Simulation summary

formula	space group	case	functional	theoretical smallest direct gap [eV]	expt.
zinc telluride	-	-	GW (G0W0@PBE)	2.314	band gap 2.2 eV (sphalerite)
stishovite (silicon(IV) oxide)	-	-	B3LYP	7.456	optical gap 8.75 eV (single crystal, 290 K, optical absorption threshold)
FeTa2O6	P42/mnm	no spin	HSE06 hybrid DFT	2.242	-
CdZn3Se2Te2	Pm	at 1 GPa	DFT (PBEsol)	0.633	-
Ag2Al2SeS3	C2	-	GLLB-SC	3.361	-
Ba2YTaF12	C222	+2% uniaxial strain along [010]	HSE06@PBE	7.316	-
W3MoTe8	P-6m2	-	PBE0@PBE	1.982	-
ScAlN2	P4/mmm	ε_biax = -0.8% in the (110) plane	HSE03	1.567	-
ZnMgSSe	P3m1	at 1.5 GPa	HSE06@PBE	3.107	-
Cd3SeTe2	I-4m2	-	HSE06@PBE	1.295	-
CaH2	P42/mnm	-	LAK	3.270	-
Ga2TeSe	P-3m1	-	PBE+D3(BJ)	0.404	GaTe0.5Se0.5 (alloy, monoclinic, C2/m): band gap 1.8 eV (nanostructure, photoluminescence)